| compound | symmetry | system | functional | theoretical band-gap energy [eV] | observed |
|---|---|---|---|---|---|
| HfCaO2F2 | R3m, #160 | (11-20) surface plane, 3.7 Å film | PBE | 4.32 | - |
| ruthenium | - | (10-10)-oriented film, about 12 Å thick | PBEsol | 0.00 | - |
| SiC | C2/m | (100) surface, 19.9 Å film | LDA | 0.52 | bulk SiC (6H, P63mc): band gap = 2.86 eV (300 K) |
| Al2PAs | R3m, #160 | - | HSEsol | 2.04 | - |
| SnSSe | P3m1, #156 | 2D sheet, 4 layers | HSE06@PBE | 1.28 | SnSSe (alloy, P-3m1): band gap = 1.59 eV (nanostructure, diffuse reflectance) |
| hafnium tin sulfide HfSnS4 | P21, #4 | (100) surface plane, 6.2 Å film | HSE06@PBE | 2.45 | - |
| indium vanadium selenide InVSe4 | P2/m, #10 | 2D sheet, 1 layer | PBE | 0.00 | - |
| scandium gallium nitride Sc2GaN3 | P-3m1, #164 | (10-10) surface plane, 8.2 Å film | PBE | 0.81 | - |